RbTiPO5 (space group Pna21), at 2.5 GPa
functional: PBEsol
remark: doubtful
hole mass (harmonic mean over directions): 1.923 m_e

KNaMnH6 (space group F-43m, No. 216)
functional: WC
remark: doubtful
hole mass (harmonic mean over directions): 1.877 m_e

MnP-type nickel monosilicide, +1.8% [001]/[100] shear strain
functional: HSEsol
density of states within about 0.2 eV of the Fermi level: 0.185 states/eV per atom

Nb2MoWSe10 (space group P-4m2, No. 115)
functional: PET-OMAD-S (machine-learned potential)
volume: 27.9 Å³ per atom

TiAlCr2N4 (space group Pmm2, No. 25), at 4.5 GPa
functional: r2SCAN
reflectance at 589 nm: 33.48 %
refractive index at 589 nm: 2.910
extinction coefficient at 589 nm: 1.487
refractive index at 193 nm: 2.274
extinction coefficient at 193 nm: 1.695

RbMoTeO6 (space group P-31c, No. 163)
functional: r2SCAN
volume: 16.9 Å³ per atom

In4Al3P6Sb (space group R3m), on the lattice of In4Ga3P6Sb
functional: r2SCAN
elastic constant C33: 141.6 GPa
elastic constant C44: 33.04 GPa
Poisson's ratio (Hill average): 0.277
longitudinal speed of sound in a polycrystal: 5.470 km/s
transverse speed of sound in a polycrystal: 3.039 km/s
elastic Debye temperature: 346.5 K

CaCd2O3 (space group Cmmm, No. 65)
functional: LDA
remark: doubtful: it includes the strain energy of another functional's geometry
formation energy: -1.54 eV per atom

rock-salt yttrium monosulphide
functional: PBEsol
elastic constant C44: 23.62 GPa
Poisson's ratio (Hill average): 0.302
longitudinal speed of sound in a polycrystal: 5.814 km/s
transverse speed of sound in a polycrystal: 3.096 km/s
elastic Debye temperature: 377.2 K
lab value: C44 30 GPa, Poisson's ratio 0.284 (NaCl type, polycrystal), longitudinal speed of sound 5794 m/s, or 5.794 km/s (NaCl type, polycrystal), transverse speed of sound 3181 m/s (NaCl type, polycrystal), Debye temperature 387 K (NaCl structure, from elastic constants, from measured elastic constants)

MnFe2Si (space group Fm-3m), +1.5% biaxial strain in the (001) plane
functional: LDA
net magnetic moment: 0.75 μB per atom
lab value: unstrained MnFe2Si (Fm-3m): saturation moment per atom 0.625 μB (isothermal magnetization at 100 K)

MnRu2PtNi4 (space group P4/mmm, No. 123)
functional: PBEsol
bulk modulus: 247 GPa

AgAuNiSn (space group P3m1), at 10 GPa
functional: r2SCAN-L
density of states within about 0.2 eV of the Fermi level: 0.397 states/eV per atom

Cs2LiRhF6 (space group P-3m1, No. 164), -1% [11-20] uniaxial strain
functional: PBEsol
volume: 16.9 Å³ per atom

hexagonal molybdenum monophosphide, (11-20) plane strained biaxially by +2%
functional: r2SCAN
theoretical band gap: 0.00 eV
lab value: unstrained MoP (P-6m2): band gap 0 eV (a metal, no gap)

Ag2HfSO6 (space group Fm-3m, No. 225)
functional: HSE06
theoretical band gap: 3.82 eV

SrCu (space group P6_3/mmc, No. 194)
functional: vdW-DF-cx
density of states within about 0.2 eV of the Fermi level: 0.513 states/eV per atom
shear modulus (Hill average): 11.68 GPa
Young's modulus (Hill average): 31.28 GPa
elastic constant C11: 66.82 GPa
elastic constant C12: 31.43 GPa
elastic constant C13: 14.25 GPa

TiNiGeSi (space group Pmn2_1, No. 31)
functional: optPBE-vdW
volume: 14.3 Å³ per atom

BaSrSTe (space group R3m, No. 160)
functional: HSE06
theoretical smallest direct gap: 2.894 eV
hole mass (harmonic mean over directions): 0.482 m_e
shear modulus (Hill average): 23.15 GPa
Young's modulus (Hill average): 57.86 GPa
elastic constant C11: 65.84 GPa
elastic constant C12: 22.12 GPa

CSi5 (space group R32, No. 155)
functional: r2SCAN
volume: 16.3 Å³ per atom

4H-Ag (space group P63/mmc), -3% uniaxial strain along [0001], other dimensions held
functional: mBEEF
remark: doubtful: the k-mesh, or the interpolation on it, may be too coarse
energy relative to the unstrained cell: 7.044 meV/atom
uniaxial stress, positive in tension: -4.483 GPa

Te2PtS6 (space group C2/m, No. 12), +0.75% [010] uniaxial strain
functional: optPBE-vdW
energy relative to the unstrained cell: 0.380 meV/atom
uniaxial stress, positive in tension: 0.684 GPa

CsBiSSe (space group R3m)
functional: r2SCAN+SOC
remark: doubtful
hole mass (harmonic mean over directions): 0.749 m_e

CoPtGeSi (space group Pmc2_1, No. 26)
functional: r2SCAN
longest distance from Co to its first shell of neighbours: 2.924 Å

Li2SiTe3 (space group Imm2, No. 44)
functional: r2SCAN
hole mass (harmonic mean over directions): 0.720 m_e

YIrP (space group P-6m2, No. 187)
functional: HSE06
formation energy: -1.34 eV per atom

CaLaLiSSe2 (space group Cmcm, No. 63)
functional: WC
volume: 23.9 Å³ per atom

Co2Rh4Ni5 (space group P-1, No. 2)
functional: r2SCAN
remark: doubtful: it includes the strain energy of another functional's geometry
formation energy: 0.03 eV per atom

MgCd2Zn4Te7 (space group R3m, No. 160)
functional: PET-OMat-S+D3(BJ) (machine-learned potential)
formation energy: -0.42 eV per atom

Pd3Ni5 (space group Cmmm, No. 65)
functional: SevenNet-l3i5 (machine-learned potential)
remark: without LO-TO splitting
highest zone-center phonon frequency: 235 cm⁻¹

PdSeBr (space group C2/m, No. 12)
functional: rev-vdW-DF2
remark: doubtful
hole mass (harmonic mean over directions): 2.000 m_e

Y2CoMoO6 (space group R-3, No. 148)
functional: r2SCAN
remark: not the ground state
net magnetic moment: 0.36 μB per atom

InGaAl3P5 (space group R3m, No. 160), (0001) plane strained biaxially by +3.6%
functional: r2SCAN
lattice constant a: 4.065 Å
lattice constant c: 47.41 Å
density: 3.087 g/cm³
mean distance to the nearest neighbour: 2.392 Å
shortest distance from P to its first shell of neighbours: 2.353 Å
longest distance from P to its first shell of neighbours: 2.554 Å